Formula	Space group	Case	Theory	Result	measured
rhombohedral Li3EuBe2Ge2 (lithium europium beryllium germanide)	R-3m	-	r2SCAN+rVV10	volume 16.3 Å³ per atom	-
orthorhombic CoFH2O2	P212121	-	r2SCAN+U+rVV10	calculated least direct gap 2.09 eV	-
hexagonal La2RhSi3 (lanthanum rhodium silicide)	P6/mmm	-	r²SCAN	formation energy -0.99 eV per atom	-
TlUO3Cl	P21/m	-	r²SCAN	shear modulus 14 GPa; Young's modulus 37 GPa	-
monoclinic AgRuF8 (silver ruthenium fluoride)	P2/m	-	PBE	net magnetic moment 0.50 μB per atom	-
Ni3BH2	Cmcm	-	r²SCAN	volume 6.9 Å³ per atom	-
monoclinic LuAc2ScO6 (lutetium actinium scandium oxide)	P21/c	-	HSE06	net magnetic moment 0.00 μB per atom	-
tetragonal Rh-Pt-Ag-Cd compound RhPtAg2Cd4	P4/mmm	-	r2SCAN+rVV10	net magnetic moment 0.00 μB per atom	-
rhombohedral HLa3O5Sb	R3m	-	r²SCAN	density 5.79 g/cm³; energy above competing phases 21 meV/atom; cohesive energy 6.02 eV/atom	-
orthorhombic Tl2CuNbSe4 (thallium copper niobium selenide)	Fddd	-	r2SCAN+rVV10	volume 27.6 Å³ per atom	-
rhombohedral Bi2Hf5S13 (bismuth hafnium sulfide)	R-3m	-	HSE06	calculated least direct gap 1.82 eV	-
cubic Cs2CaCdH6 (cesium calcium cadmium hydride)	Fm-3m	-	PBE0	calculated band gap 3.89 eV	-
cubic Li-Co-Al compound LiCoAl2	Fm-3m	-	r²SCAN	calculated band gap 0.00 eV	-
Rb2PtS2	Immm	-	HSEsol	volume 25.5 Å³ per atom	volume 26.33 Å³/atom (diffraction)
tetragonal Ce2CdSb4 (cerium cadmium antimonide)	P-4m2	-	r²SCAN	density 7.03 g/cm³; energy above competing phases -16 meV/atom; cohesive energy 3.61 eV/atom; states at Fermi level 0.49 per eV per atom	-
orthorhombic Eu2FeP2 (europium iron phosphide)	Ibam	-	r²SCAN	volume 22.6 Å³ per atom	-
EuIr2B2	Fddd	-	PBE	volume 15.2 Å³ per atom	volume 14.99 Å³/atom (diffraction)
LiHfIrAu	F-43m	-	r²SCAN	calculated band gap 0.00 eV	-
monoclinic NiS2 (nickel sulfide)	C2/m	-	PBE	volume 24.4 Å³ per atom	NiS2 (Pa-3): volume 15.24 Å³/atom (135 K, diffraction)
rhombohedral SrCaMn2O4 (strontium calcium manganese oxide)	R-3m	-	r2SCAN+U	largest atomic moment 4.33 μB; magnetisation 0.00 T; lead of parallel spins over the best other order -5 meV per magnetic atom	-
monoclinic Y2NiVO6 (yttrium nickel vanadium oxide)	P21/c	-	r²SCAN	density 5.81 g/cm³; cohesive energy 6.48 eV/atom	-
monoclinic LiCdCoF6 (lithium cadmium cobalt fluoride)	C2/c	-	r2SCAN+U	formation energy -2.51 eV per atom	-
monoclinic NOTa	P21/m	compare: structure	RPBE against the same structure	energy in RPBE above the lower structure in its try's report 64 meV per atom	-
trigonal CKNb2Te2	P-3m1	-	r²SCAN	bulk modulus 81 GPa	-